Computed values

When La<sub>2</sub>Mn<sub>3</sub>O<sub>9</sub> (space group P-3m1) is calculated with DFT (r2SCAN), the max. atomic moment is 2.38 Bohr magnetons, the saturation magnetisation μ_0M_s is 0.00 T and the ferromagnetic stabilization energy relative to the lowest competing magnetic order is -107 meV per magnetic atom. When VMnNi<sub>6</sub> (space group P4/mmm) is calculated with r²SCAN+rVV10, the density is 8.72 g/cm^3, the cohesion energy is 4.93 eV per atom and the DOS at E<sub>F</sub> is 0.671 per eV per atom. In the lab, MnSeO4 (Pnma) shows a volume of 13.39 Å³/atom (diffraction). We ran r²SCAN+U on MnSeO<sub>4</sub> (space group Cmcm) and found that its volume per atom is 13.2 Å3/atom. When RhOF (space group P42/m) is calculated with DFT (r2SCAN), the volume per atom is 11.5 Å3/atom.